First-principles data

Task: estimate the PBEsol result for pyrite-type ZnSe2 [Pa-3].
Answer: theoretical width of the largest electronic gap close to E_F 0.692 eV and theoretical E_gap (HOMO-LUMO) 0.692 eV

Task: estimate the PBEsol result for CdZn2Se3 [P6_3mc].
Answer: theoretical width of the largest electronic gap close to E_F 0.767 eV and theoretical E_gap (HOMO-LUMO) 0.767 eV

Q: What does PBE0@PBE give for the point defect V_O^× (3-fold site) in Li2ZrTeO6 [R3] (40-atom host supercell)?
A: The theoretical width of the largest electronic gap close to E_F is 3.724 eV and the theoretical E_gap (HOMO-LUMO) is 3.724 eV.
Measurements on undoped Li2ZrTeO6 (R3) find a band gap of 4.06 eV.

Task: estimate the PBE result for the point defect H_i^× in MgGeN2 [R-3m] (28-atom host supercell).
Answer: theoretical width of the largest electronic gap close to E_F 2.224 eV and theoretical E_gap (HOMO-LUMO) 0.000 eV
Measurements on MgGeN2 (Pna21) find a band gap of 4.28 eV (film, optical transmittance).

Task: estimate the HSE06 result for In3Al2GaN6 [Cm].
Answer: theoretical width of the largest electronic gap close to E_F 1.758 eV and theoretical E_gap (HOMO-LUMO) 1.758 eV

Task: estimate the r2SCAN result for Sn2PtS4Se2 [P-3m1].
Answer: theoretical width of the largest electronic gap close to E_F 0.590 eV and theoretical E_gap (HOMO-LUMO) 0.590 eV

Q: What does HSE06 give for ordered Ba0.75Sr0.25S [Pm-3m]?
A: The theoretical width of the largest electronic gap close to E_F is 3.144 eV and the theoretical E_gap (HOMO-LUMO) is 3.144 eV.

Task: estimate the B3LYP result for Sn substituting for Al in Cs2AgAlCl6 [Fm-3m] (1 in 4).
Answer: theoretical width of the largest electronic gap close to E_F 2.337 eV, theoretical E_gap (HOMO-LUMO) 0.939 eV, total magnetic moment per cell 1 μ_B and maximum site-projected spin moment 0.223 μ_B